Formula, Symmetry, Theory, Remark, Volume [Å^3/atom], lab value
kesterite Cu2CdGeS4, I-4, PET-OMat-S (machine-learned potential), -, 20.4, Cu2CdGeS4 (Pmn21): volume = 19.85 Å³/atom (diffraction)
trigonal YAgTe₂, #156, PET-MAD-S 1.6+D3(BJ) (machine-learned potential), -, 31.1, -
orthorhombic ordered Zr₀.₅Ti₂.₅O, #44, DFT (PBEsol), "doubtful: the cells may differ in a second way, such as a distortion that only some of them made, so their differences needn't come from the stated change", 13.9, -
HfRuTiSi2, I-4m2, DFT-LDA, -, 15.2, -
monoclinic ordered YAl₀.₅In₀.₅O₃, #14, DFT (PBEsol), -, 11.5, -
rhombohedral In₄Ga₃P₃As₄, #160, Hartree-Fock, -, 25.9, -
rhombohedral KNS₃, #160, DFT (PBEsol), -, 22.5, -
monoclinic ordered Cs₀.₅Rb₀.₂₅K₀.₂₅F, #10, DFT (PBEsol), -, 23.3, -
monoclinic GeSiN₂O, #8, r2SCAN meta-GGA, -, 12.8, -
tetragonal Ag₂ZnPbS₄, #82, AM05, -, 23.3, -
tetragonal MoPt₂Al, #123, r2SCAN meta-GGA, -, 14.7, -
Ga2AlBP4, I-42m, r2SCAN meta-GGA, -, 17.9, -